r2SCAN+D4 gives 2H-SnS2 [P-3m1] a lattice parameter along the a axis of 3.663 Å and a cell parameter along the c axis of 6.008 Å. Measurements on it find a = 3.64 Å (hP3). vdW-DF2 predicts that NaO<sub>6</sub>ScSe<sub>2</sub> [Pnma, No. 62] has an average volume per atom of 15.3 Å³ per atom. Experiment gives it a volume of 14.24 Å³/atom (298 K, diffraction).